Simulation summary

We ran PBE on AlB2N2P in P3m1 (remark: without LO-TO splitting) and found that its ω_max(Γ) is 1033 1/cm.
We ran PBEsol on Ta2ZrC3 in I4/mmm (remark: without LO-TO splitting) and found that its ω_max(Γ) is 655 1/cm.
We ran PBEsol on HfZr2C2N in P3m1 (remark: without LO-TO splitting) and found that its ω_max(Γ) is 638 1/cm.
When half-Heusler MgNiBi in F-43m is calculated with PBEsol (remark: without LO-TO splitting), the ω_max(Γ) is 231 1/cm.
When PtS in P4_2/mmc ((001) in-plane biaxial strain of -3%) is calculated with PBEsol (remark: without LO-TO splitting), the ω_max(Γ) is 480 1/cm.
We ran PET-OMat-S (machine-learned potential) on α-Sn in Fd-3m (+1% strain applied along the [111] axis) (remark: without LO-TO splitting) and found that its ω_max(Γ) is 177 1/cm. In the lab, Sn (alpha-Sn, diamond structure, Fd-3m) shows a highest zone-centre phonon of 197 cm⁻¹ (film, Raman spectroscopy).
When D022 TiAl3 in I4/mmm (at 3 GPa) is calculated with PBE (remark: without LO-TO splitting), the ω_max(Γ) is 357 1/cm.
We ran MACE-MPA-0 (machine-learned potential) on IrAgCu2 in P4/mmm (remark: without LO-TO splitting) and found that its ω_max(Γ) is 220 1/cm.
When HfWRuC in P-6m2 is calculated with PET-MAD-S 1.6 (machine-learned potential) (remark: without LO-TO splitting), the ω_max(Γ) is 616 1/cm.
We ran PBEsol on full-Heusler NbFe2Al (remark: without LO-TO splitting) and found that its ω_max(Γ) is 346 1/cm.
When Ag2SiO3 in Cmcm is calculated with PET-OMAD-S (machine-learned potential) (remark: without LO-TO splitting), the ω_max(Γ) is 1064 1/cm.
We ran PET-OMAD-S (machine-learned potential) on YGaN2 in P3m1 (remark: without LO-TO splitting) and found that its ω_max(Γ) is 623 1/cm.
When cristobalite-type BAsO4 is calculated with PBEsol (remark: without LO-TO splitting), the ω_max(Γ) is 938 1/cm.
When BeO in Fm-3m is calculated with PBEsol (remark: without LO-TO splitting), the ω_max(Γ) is 143 1/cm. In the lab, BeO (bromellite, P63mc) shows a highest zone-centre phonon of 1097 cm⁻¹ (Raman).
When CoW2 in Fm-3m is calculated with PBE (remark: without LO-TO splitting), the ω_max(Γ) is 183 1/cm.
We ran PET-OMat-S (machine-learned potential) on IrCuAl2 in P4/mmm (remark: without LO-TO splitting) and found that its ω_max(Γ) is 370 1/cm.